rock-salt NTi; MS2; bulk modulus 308 GPa; vs experiment: bulk modulus 318 GPa (rock-salt)
monoclinic Nb2O9Rb3Ta [#8], with the lattice vectors of K3TaNb2O9; PBEsol; mean electron mass 0.48 m_e
spinel MnO4Rh2; PW91; largest spin moment on one atom 4.293 μB
hedenbergite (CaFeO6Si2), +2% biaxial strain in (100), no Poisson relaxation; PBEsol; largest spin moment on one atom 3.417 μB; energy relative to the unstrained cell 6.728 meV/atom; mean in-plane stress, positive in tension 4.702 GPa
cubic Ni2O4Si [#227], (111)-plane biaxial strain: +1.2%; MACE-MPA-0 (machine-learned potential); energy relative to the unstrained cell 3.492 meV/atom; mean in-plane stress, positive in tension 4.723 GPa
alpha-Bi2Se3; PBE+D3(BJ); volume 28.2 Å³/atom; vs experiment: volume 28.38 Å³/atom (diffraction)
monoclinic GeN8Si4Sn [#6], ε_[100] = -1.2%, uniaxial; PBE; computed smallest direct gap 2.744 eV
TaRu3 [Pm-3m]; r2SCAN+rVV10; volume 14.5 Å³/atom